First-principles data

At the DFT-r2SCAN level, Hf3In5 (Cmmm, No. 65) shows a density of 10.62 g/cm³, an energy above competing phases of 49 meV/atom, a cohesive energy of 4.09 eV/atom and a states at Fermi level of 0.44 per eV per atom. At the a learned potential, on slabs that it relaxed and DFT didn't level, MnNb2O6 (Pbcn, No. 60) shows a mean surface energy of the equilibrium shape, from slabs that a learned potential relaxed and DFT didn't of 1.19 J/m², a share of the equilibrium shape on its main form of face, from slabs that a learned potential relaxed and DFT didn't of 32 %, a flatness of the equilibrium shape, from slabs that a learned potential relaxed and DFT didn't of 1.09, an elongation of the equilibrium shape, from slabs that a learned potential relaxed and DFT didn't of 1.09 and a sphericity of the equilibrium shape, from slabs that a learned potential relaxed and DFT didn't of 0.949. In the lab, CdP2 (P43212) shows a band gap of 2.02 eV (single crystal, 293 K). In the lab, CdP2 (α, Pna21) shows a density of 4.19 g/cm³ (single crystal, directly measured density). At the DFT-HSE06 level, tetragonal CdP2 shows a calculated least direct gap of 2.31 eV, a density of 4.12 g/cm³ and an energy above competing phases of -58 meV/atom. According to DFT-r2SCAN, Cd2SnAs4 (Pnma, No. 62) has a volume of 26 Å³/atom. According to DFT-r2SCAN, Cu2ZnSiSe2S2 (Pc) has a formation energy of -0.6 eV/atom. According to RPBE, a LiRh2Zn3(131) slab (Cmmm, No. 65) has an adsorption energy of CO by RPBE of -1.85 eV. According to DFT-HSE06, Sc5BSe4 (I4/m, No. 87) has a calculated band gap of 0.0 eV. At the DFT-r2SCAN level, the (3-2-12) surface of Hf3Rh4 (R-3) shows an adsorption energy of H2O by r2SCAN of -1.11 eV, an adsorption energy of NH3 by r2SCAN of -1.40 eV and an adsorption energy of H2O less that of NH3 by r2SCAN of 0.286 eV. According to DFT-r2SCAN, the (20-1) surface of Ba2Ti6O13 (C2/m) has a surface energy of 0.9 J/m2. At the DFT-r2SCAN level, a CuAu6In2(110) slab (P4_2/mnm, No. 136) shows a surface energy of 0.8 J/m2. According to DFT-r2SCAN, the (100) surface of LaRuGe3 (I4mm) has a work function of 4.0 eV. Measurements on Lu7Ni2Te2 (Imm2) find a volume of 24.54 Å³/atom (diffraction). According to DFT-r2SCAN, Lu7Ni2Te2 (Imm2, No. 44) has a volume of 24 Å³/atom.